{"formula": "rutile zinc fluoride", "sg": "P42/mnm", "case": "+1.5% uniaxial strain along [001]", "experiment": "unstrained ZnF2 (P42/mnm): band gap = 7.0 eV", "xc": "HSE06@PBE", "theoretical band gap [eV]": 5.9}
{"formula": "ordered ZnSe0.5Te0.5", "sg": "P3m1", "case": "at 4 GPa", "experiment": "ZnSe0.5Te0.5 (alloy, F-43m) at ambient pressure: band gap = 2.3 eV", "xc": "GLLB-SC", "theoretical band gap [eV]": 1.3}
{"formula": "NbW3Se8", "sg": "Imm2", "case": "+1% biaxial strain in the (010) plane", "xc": "PBE+D3(BJ)", "theoretical band gap [eV]": 0.0}
{"formula": "GeIn2S2Te2", "sg": "I-4m2", "xc": "DFT-HSE06", "theoretical band gap [eV]": 0.0}
{"formula": "ordered ZnS0.25Se0.375Te0.375", "sg": "Pm", "case": "-1.5% biaxial strain in the (001) plane", "xc": "PBE0@PBE", "theoretical band gap [eV]": 2.0}
{"formula": "lanthanum scandate (LaScO3)", "sg": "P3m1", "experiment": "LaScO3 (Pnma): band gap = 6.0 eV (onset of optical conductivity)", "xc": "GW (G0W0@PBE)", "theoretical band gap [eV]": 5.4}
{"formula": "AuGaSeTe", "case": "sheet", "xc": "DFT-HSE06", "theoretical band gap [eV]": 0.0}
{"formula": "CrVS4", "sg": "P2/m", "case": "-4.5% biaxial strain in the (001) plane, other dimensions held", "xc": "PBE+D3(BJ)", "theoretical band gap [eV]": 0.0}
{"formula": "ordered Sr0.5Ba0.5ZrO3", "sg": "P4/mmm", "xc": "PBE0@PBE", "theoretical band gap [eV]": 5.8}
{"formula": "Ag5In3S4", "sg": "Cm", "xc": "PBE+D3(BJ)", "theoretical band gap [eV]": 0.0}
{"formula": "BeCd2SSe2", "sg": "Imm2", "xc": "PBE0@PBE", "theoretical band gap [eV]": 2.6}
{"formula": "ordered Cd2Sn0.25Si0.25Ge0.5", "sg": "I4/mmm", "xc": "DFT-PBEsol", "theoretical band gap [eV]": 0.0}
{"formula": "YAl3N4", "sg": "Pm-3m", "case": "on the lattice of ScAl3N4", "xc": "DFT-HSE06", "theoretical band gap [eV]": 3.0}
{"formula": "Ge2Te5Y2", "sg": "P-3m1", "xc": "GW (G0W0@PBE)", "theoretical band gap [eV]": 1.3}
{"formula": "AuCuSn2", "sg": "R3", "case": "+1% biaxial strain in the (0001) plane", "xc": "DFT-r2SCAN", "theoretical band gap [eV]": 0.0}
{"formula": "CrMoN5W3", "sg": "P3m1", "xc": "DFT-PBEsol", "theoretical band gap [eV]": 0.0}